DFT results

At the PET-OMat-S (machine-learned potential) level, Ti3Pd4NiSi8 (Pm) shows a ΔEf of -0.4 eV/atom. Measurements on HfN (Fm-3m) find a density of 13.84 g/cm³ (cubic, theoretical) and a = 4.525 Å. According to PBEsol, B1 HfN has a ρ of 14.12 g cm⁻³, an average nearest-neighbor distance of 2.245 Å, a unit-cell edge length a of 4.490 Å and a minimum distance from Hf to any other atom of 2.245 Å. At the PBEsol level, TaNbAsP (Imm2) (+3% biaxial strain in the (010) plane) (remark: doubtful) shows a density of states N(E) averaged over approximately EF ± 0.2 eV of 0.150 states/eV per atom. According to PET-OMat-S (machine-learned potential), orthorhombic Nd2PtO4 (Fmmm, No. 69) has a maximum phonon frequency at Γ (simulation cell) of 844.3 cm-1. According to PET-OMat-S (machine-learned potential), CrTaC2 (P4/mmm) (on the lattice of VTaC2) has a bulk modulus of 241 GPa. According to PBEsol, cubic HfSb (Pm-3m, No. 221) has an average volume per atom of 21 Å³/atom. At the MS2 level, GaAlN2 (P3m1) (-1% uniaxial strain along [0001]) shows an electron effective mass of 0.23 mₑ. According to PBEsol, orthorhombic MgAl3 (Cmmm, No. 65) (biaxial ε∥ = +3%, (001) plane) (remark: doubtful) has a strain energy Es of 8.566 meV atom⁻¹.